Calculated properties

crystal; space group; case; experiment; theory; remark; result
NiRh2Ga3; P4/mmm; -; -; DFT-HSE06; -; formation energy -0.75 eV per atom
zircon-type YVO4; -; (001) biaxial strain, ε = -3%; unstrained YVO4 (I41/amd): volume 13.28 Å³/atom (diffraction); CHGNet 0.3.0 (machine-learned potential); -; volume 13.4 Å³ per atom
Mg2BeHgZn2Te3S3; P1; -; -; PET-OMAD-S (machine-learned potential); -; formation energy -0.67 eV per atom
Ca3Zn2Ga; P4/mmm; (100) biaxial strain, ε = +1%; -; PET-OMAD-S (machine-learned potential); without LO-TO splitting; highest zone-center phonon 175 cm⁻¹